First-principles data

According to r²SCAN, Sr3Zn2Ga9 in Immm, No. 71 has a calculated energy band gap of 0.00 eV.

According to r2SCAN+U, Ba3CoTc2O9 in C2/m, No. 12 has a calculated energy band gap of 0.00 eV.

According to HSE, AuScAs2O7 in C2, No. 5 has a calculated energy band gap of 3.21 eV.

According to HSE, ZnGa2Te3S in P1, No. 1 has a calculated energy band gap of 1.89 eV.

According to HSE, K3TlAc2O6 in C2/m, No. 12 has a calculated energy band gap of 2.81 eV.

According to HSE, CsAlTiO4 in Imm2, No. 44 has a calculated energy band gap of 5.80 eV.

At the HSE level, C2H4N12 in P21/c, No. 14 shows a calculated energy band gap of 3.15 eV.

At the HSE level, Y3Rh2Ir7 in R-3m, No. 166 shows a calculated energy band gap of 0.00 eV.

At the r2SCAN+rVV10 level, C16H22Cl6F2N2Sn in P-1, No. 2 shows a calculated energy band gap of 3.05 eV. Experiment gives it an optical gap of 4.24 eV.

At the r²SCAN level, Rb2KVH6 in Fm-3m, No. 225 shows a calculated energy band gap of 1.02 eV.

At the HSE level, AmZnSbO in P4/nmm shows a calculated energy band gap of 0.00 eV.

According to HSE, bismuth magnesium titanate in P1, No. 1 has a calculated energy band gap of 3.34 eV.

According to HSE, Cu2PdSiTe4 in I-42m has a calculated energy band gap of 0.00 eV.

According to r²SCAN, Ta11Ru in Immm, No. 71 has a calculated energy band gap of 0.00 eV.

At the HSE level, yttrium barium copper oxide in Pmmm, No. 47 shows a calculated energy band gap of 0.00 eV.

At the r²SCAN level, Pd6AlTe in P4/mmm, No. 123 shows a calculated energy band gap of 0.00 eV.

At the HSE level, AlB12C2 in Cm, No. 8 shows a calculated energy band gap of 0.78 eV.

At the HSE level, Au5Sb in P-62m shows a calculated energy band gap of 0.00 eV.

According to HSE, Mg2MnTaO6 in P21/m, No. 11 has a calculated energy band gap of 2.35 eV.

According to r2SCAN+rVV10, C12H21BrO3 in P-1 has a calculated energy band gap of 4.80 eV.

According to HSE, ordered CuTe0.75S0.25 in Pmn21, No. 31 has a calculated energy band gap of 0.00 eV.

At the HSE level, BaSr2Al2Sb4 in C2/m, No. 12 shows a calculated energy band gap of 0.00 eV.

According to HSE, SnGeSe3 in P-31m, No. 162 has a calculated energy band gap of 0.00 eV.

According to HSE, In2SiSeS2 in P-1, No. 2 has a calculated energy band gap of 1.70 eV.